Simulation summary

Tl3OBr in Pnma, spin-unpolarized by r2SCAN+rVV10 → density ρ 8.34 g/cm³, E_coh 2.89 eV atom⁻¹
Sc2BC2 in I4/mmm by r2SCAN → RMS Fermi velocity vF,rms 4.49 10⁵ m/s
SrCaPb in Pnma by r2SCAN+rVV10 → E_f -0.76 eV atom⁻¹
Mn3GeS4 in Pm-3m by r2SCAN → largest principal effective mass of holes 0.09 m₀, energy separation to the next band at the valence band maximum 1.71 eV, smallest splitting between the lowest and next conduction bands near the conduction band minimum 0.00 eV, smallest energy separation to the next band among states near the valence band maximum 1.61 eV
RbScBrCl2 in Cmcm by r2SCAN+rVV10 → frequency of the lowest-lying optic mode at the zone centre -13 1/cm, highest Γ-point phonon frequency without LO–TO splitting 308 1/cm
LiScB2C2 in Imm2 by r2SCAN → mean atomic volume 8.4 A^3/atom
Sc2RhZn3 in R-3m by r2SCAN → density ρ 6.63 g/cm³, E_coh 3.55 eV atom⁻¹, D(EF) 0.698 per eV per atom
Ge2Sb2Se5 in P-3m1 by optB86b-vdW → mean atomic volume 25.6 A^3/atom
TlSnI3 in Cmcm by r2SCAN+rVV10 → mean atomic volume 39.4 A^3/atom
KAlSiS4 in I-4 by LDA → calculated minimum direct band gap 3.41 eV
Cd2SiTe4 in I-4 by r2SCAN+rVV10 → magnetization M 0.00 Bohr magnetons per atom
Fe3Ru4Ge in Im-3m by PBE → E_f -0.01 eV atom⁻¹
Mg3IrH4 in C2/m by r2SCAN → mean atomic volume 12.3 A^3/atom
TlCa2BiTe4 in Pmmm by r2SCAN+rVV10 → mean atomic volume 33.2 A^3/atom
HfH in P42/mmc by PBEsol → density ρ 12.29 g/cm³, D(EF) 0.39 per eV per atom
BS2 in Cm by r2SCAN with independent particles and HSE06's gap → high-frequency dielectric constant ε∞ in the independent-particle approximation 4.15, reciprocal dispersive power 16.8, polarization-dependent absorption edge shift 0.18 eV, optical absorption coefficient α at 589 nm 0.00 per μm
BaBiBS4 in C2/m by r2SCAN → mean atomic volume 25.6 A^3/atom; vs experimental value: volume 24.76 Å³/atom (293 K, diffraction)
NaCu3P in P4/nmm, spin-unpolarized by r2SCAN+rVV10 → calculated band-gap energy 0.00 eV
NbVB2 in Amm2 by r2SCAN → phonon-limited resistivity at 300 K along the most conductive direction (r2SCAN) 10.65 μΩ cm, resistivity anisotropy ρ_max/ρ_min (r2SCAN) 1.49, r2SCAN electron-phonon resistivity at 77 K in the Ziman approximation 0.62 μΩ cm, temperature coefficient of resistivity (TCR) due to electron-phonon scattering at 300 K 0.47 % per K, Drude mean free time of electrons at 300 K from the r2SCAN functional 23.1 fs, Drude plasma frequency calculated with r2SCAN 4.17 eV
CuInGe2P4 in Pc by r2SCAN → electron effective mass 0.46 m₀
rock-salt AgBr in Fm-3m by r2SCAN (remark: without LO-TO splitting) → maximum zone-center phonon frequency (no LO-TO splitting) 82 1/cm; vs experimental value: highest zone-centre phonon 79 cm⁻¹ (290 K, far-infrared reflection)
CaY2Se4 in I-42d by r2SCAN+rVV10 → magnetization M 0.00 Bohr magnetons per atom
Ag6BiO8 in Fm-3m by r2SCAN → net transport spin polarization along the majority-spin direction 0.0 %, minimum plasma frequency over all directions 2.18 eV, highest Drude plasma frequency along any direction 2.18 eV, ρλ product 25.2 10⁻¹⁶ Ω m², resistivity–mean free path product along the most favorable axis 25.2 10⁻¹⁶ Ω m², (ρλ)_max (worst axis) 25.2 10⁻¹⁶ Ω m²
CsRbYF5 in C2221 by r2SCAN → Debye velocity vD 2.03 km/s, highest acoustic velocity v_max over all propagation directions 4.28 km/s, minimum sound velocity over all directions 1.66 km/s, acoustic impedance Z (polycrystal) 15.2 MRayl, minimum lattice thermal conductivity at 300 K (Cahill model) 0.53 W/mK